Calculated properties

WNb2 (space group I4/mmm) by r²SCAN+SOC → volume per atom 17.2 Å³ per atom
InHg2AgTe3Se (space group Cm) by MS0 → volume per atom 32.5 Å³ per atom
GaAs (space group P42/mnm), +1.2% biaxial strain in the (001) plane by r²SCAN+D4 → volume per atom 24.2 Å³ per atom; vs observed: unstrained GaAs (F-43m): volume = 22.59 Å³/atom (diffraction)
RbK3O2 (space group P-4m2) by LDA → volume per atom 20.4 Å³ per atom
CoNi3Nb2 (space group R-3m), under 7.5 GPa pressure by r²SCAN-L → volume per atom 12.4 Å³ per atom
AlInTe3 (space group Cc) by LDA → volume per atom 32.1 Å³ per atom
Al3IrNb2 (space group P6_3/mmc) by PET-OMat-S (machine-learned potential) → volume per atom 15.8 Å³ per atom
SiSH2 (space group Cm) by LDA → volume per atom 15.6 Å³ per atom
AlZnLa (space group Imm2), ε_biax = -1% in the (001) plane by PBEsol → volume per atom 21.9 Å³ per atom
AlHf2C MAX phase by HSE06 → volume per atom 16.6 Å³ per atom
MoCoF6 (space group R-3) by PET-OMat-S (machine-learned potential) (remark: not the ground state) → volume per atom 14.5 Å³ per atom
Al2Ag4TiSc (space group P4/mmm) by SOGGA11 → volume per atom 17.9 Å³ per atom
NbMoW (space group Imma) by r²SCAN+SOC → volume per atom 17.3 Å³ per atom
PtSiGe (space group Pmn2_1) by LDA → volume per atom 16.4 Å³ per atom
LaAl3 (space group Pmmn) by optB86b-vdW → volume per atom 21.9 Å³ per atom
AuAg2Y2Sr (space group I4mm) by MS-B86bl → volume per atom 25.4 Å³ per atom
PbSbO2Br (space group P21/m) by SevenNet-0+D3(BJ) (machine-learned potential) → volume per atom 21.9 Å³ per atom
Zn4TeS3 (space group Pm) by rVV10 → volume per atom 23.1 Å³ per atom
AuNiRu4 (space group P4/mmm) by PBEsol → volume per atom 13.6 Å³ per atom
MgLiVO4 (space group Cmcm), at 2.5 GPa by PBEsol → volume per atom 10.5 Å³ per atom; vs observed: MgLiVO4 (Cmcm) at ambient pressure: volume = 10.80 Å³/atom (293 K, diffraction)
LiO (space group P-62m) by PBEsol → volume per atom 8.1 Å³ per atom; vs observed: LiO (P63/mmc): volume = 8.47 Å³/atom (diffraction)
SnSr3S4 (space group Pmm2), under 6 GPa pressure by BEEF-vdW → volume per atom 25.1 Å³ per atom
LaCo3Pd2 (space group Cmmm), -1% uniaxial strain along [010] by PBEsol → volume per atom 15.6 Å³ per atom
CaAl2Si2O8 (space group P-3) by MACE-MPA-0 (machine-learned potential) → volume per atom 13.3 Å³ per atom; vs observed: CaAl2Si2O8 (P-1): volume = 12.87 Å³/atom (diffraction)
RbNaPtC2 (space group P3m1) by r2SCAN → volume per atom 23.2 Å³ per atom
ZnCd3Se2Te2 (space group Amm2) by r2SCAN → volume per atom 30.3 Å³ per atom
AlZnAsSe (space group R3m), ε_biax = -1% in the (0001) plane by BEEF-vdW → volume per atom 23.5 Å³ per atom
Al3BSb2As2 (space group Amm2) by SevenNet-0 (machine-learned potential) → volume per atom 23.5 Å³ per atom
MgCsRbBrCl3 (space group I4mm) by PBEsol → volume per atom 30.6 Å³ per atom
BiPtBaO6 (space group P312), +0.5% strain applied along the [11-20] axis by r2SCAN → volume per atom 16.5 Å³ per atom
Ba4SbI2Cl3 (space group Cm) by PBEsol → volume per atom 42.2 Å³ per atom
MgWS4 (space group P2/c) by HSE06 → volume per atom 20.4 Å³ per atom